Simulation summary

| crystal | space group | case | method | result | lab value |
|---|---|---|---|---|---|
| CaTeBrF | P4/nmm, #129 | - | r²SCAN+rVV10, from the optical spectrum | free-carrier plasma energy 3.70 eV | - |
| LiInSi2As4 | I-4, #82 | gap: HSE06, wavelength: 589, thickness: 500 | r²SCAN+rVV10 with independent particles and HSE06's gap, at long wavelengths | independent-particle refractive index in the long-wavelength limit 3.18; zero-frequency birefringence at the independent-particle level 0.009 | - |
| BaLa2ZnS5 | I4/mcm | - | r²SCAN | relative coherence contribution to the lattice thermal conductivity at 300 K (BTE, r2SCAN) 18 %; κ_L,max/κ_L,min (r2SCAN, 300 K) 1.0; κ_lat along the lowest-conductivity axis (T = 300 K, r²SCAN) 1.38 W/(m·K); mean relative phonon linewidth at 300 K (r2SCAN) 3.4 %; LTC in the direction of easiest heat flow at 300 K from the phonon Boltzmann equation at the r2SCAN level 1.40 W/(m·K); r2SCAN BTE mean free path Λ_50 at 50% thermal conductivity accumulation at 300 K 18.2 nm | - |
| Zr2NCl2 | R-3m | - | r²SCAN+rVV10 | crystallographic density D_x 4.97 g/cm3; cohesive energy 5.91 eV per atom; density of states at the Fermi level 0.223 per eV per atom | - |
| PdBe | P213 | - | r²SCAN | crystallographic density D_x 8.33 g/cm3; formation energy ΔE_cp relative to the most competing phases 121 meV atom⁻¹; cohesive energy 4.40 eV per atom; density of states at the Fermi level 0.31 per eV per atom | PdBe (Pm-3m): density 8.54 g/cm³ (X-ray density) |
| Sc3ReC4 | Immm, #71 | no spin | r²SCAN | crystallographic density D_x 6.59 g/cm3; cohesive energy 6.79 eV per atom; density of states at the Fermi level 0.17 per eV per atom | - |
| SrPdCl6 | F-43m | - | r²SCAN+rVV10 | V/N 26 Å^3/atom | - |
| TlPaO4 | R-3m, #166 | - | PBEsol | V/N 13 Å^3/atom | - |
| orthorhombic Sb2Se3 | Pnma | - | r²SCAN+rVV10 | magnetization M 0.0 μB/atom | - |
| BaCu4S3 | Cmcm | - | r²SCAN, of the electrons alone, at long wavelengths | refraction index 3.030; linear birefringence 0.445 | - |
| BaHg2Tl2 | I4/mmm, #139 | - | r²SCAN | crystallographic density D_x 10.14 g/cm3; formation energy ΔE_cp relative to the most competing phases 11 meV atom⁻¹; cohesive energy 1.81 eV per atom; density of states at the Fermi level 0.52 per eV per atom | - |
| caesium tribromide | Pnma, #62 | - | r²SCAN+rVV10 | crystallographic density D_x 4.08 g/cm3; formation energy ΔE_cp relative to the most competing phases -14 meV atom⁻¹; cohesive energy 2.41 eV per atom | - |
| Ba2BiScO6 | Fm-3m, #225 | - | G0W0 from r²SCAN, before the exciton | theoretical QP gap E_g (G₀W₀, no e–h interaction) 3.83 eV | - |
| Ti3InB4 | R-3m | - | r²SCAN | V/N 11 Å^3/atom | - |
| Li2BaSnS4 | I-42m | - | r²SCAN+rVV10, averaged at 300 K | mean hole effective mass m_h* 1.04 m0 | - |
| Heusler LiPd2Ga | Fm-3m | - | PBEsol | crystallographic density D_x 9.05 g/cm3; density of states at the Fermi level 0.47 per eV per atom | - |
| dihafnium silicide | I4/mcm, #140 | - | r²SCAN, from the Fermi surface | average unscreened plasma frequency 3.52 eV | - |
| LiPtCu6 | P4/mmm, #123 | - | r²SCAN | magnetization M 0.0 μB/atom | - |
| K7SrCuSb | P3m1, #156 | - | r²SCAN | V/N 59 Å^3/atom | - |
| TaO2I | Cmcm | - | optB86b-vdW | crystallographic density D_x 7.35 g/cm3 | - |
| defect chalcopyrite HgAl2Te4 | - | - | r²SCAN, of the electrons alone, at long wavelengths | linear birefringence 0.065; refraction index 2.878 | - |
| TiBH | Cmcm, #63 | - | r²SCAN | V/N 8 Å^3/atom | - |
| ordered Cs2.5K0.5As | P4/mmm, #123 | - | r²SCAN+rVV10 | heat of formation -0.4 eV per atom | - |
| PtO2 | C2/m | temperature: 300 | Boltzmann equation in PET-MAD, on a structure that the potential relaxed and DFT didn't | fractional contribution of the wave-like channel to κ_ph at T = 300 K from the BTE using a machine-learning potential (MLP) 0.0 %; MLIP-BTE ratio of four-phonon to total scattering for heat-conducting modes at T = 300 K 3 %; phonon MFP at 50% of cumulative κ_L at 300 K from the Boltzmann transport equation with an MLIP 123.9 nm | - |
| CaGaGe | P6_3/mmc, #194 | - | r²SCAN | V/N 22 Å^3/atom | volume 22.31 Å³/atom (diffraction) |
| Te3O8 | C2, #5 | - | HSE06 | theoretical smallest direct gap 3.39 eV | - |
| NbS2Cl2 | Cmce, #64 | - | r²SCAN+rVV10 | theoretical smallest direct gap 1.77 eV | - |
| KHgSb | P6_3/mmc, #194 | - | r²SCAN+rVV10 | localized surface plasmon resonance quality factor −ε_1/ε_2 at 633 nm 0.00; optical reflectance for 633 nm light 34 %; visible light transmittance of a film 10 nm thick 31 %; difference in %R between polarizations (λ = 633 nm) 13 points; mean imaginary relative permittivity ε″ due to interband transitions in the 800–2500 nm range 8.3; average C_abs/V of a small sphere in water (λ = 700–1350 nm) 3.1 μm² per μm³ | - |
| CaLuC4 | I41/amd | - | r²SCAN, for the best-conducting or the mean polarisation | photon energy at which the interband ε_2 reaches 1 for the best-conducting or the mean polarization 0.54 eV; lowest plasmon excitation energy (polarization-averaged or polarized along the best-conducting direction) 2.24 eV | - |
| SrPbO2 | P21/m | - | r²SCAN | clamped-ion dielectric permittivity ε(∞) 4.56 | - |
| NaCuO | Cmcm, #63 | - | rev-vdW-DF2 | V/N 17 Å^3/atom | NaCuO (I4/m): volume 15.31 Å³/atom (diffraction) |
| MgRuB | P6_222, #180 | - | r²SCAN | theoretical E_g 0.0 eV | - |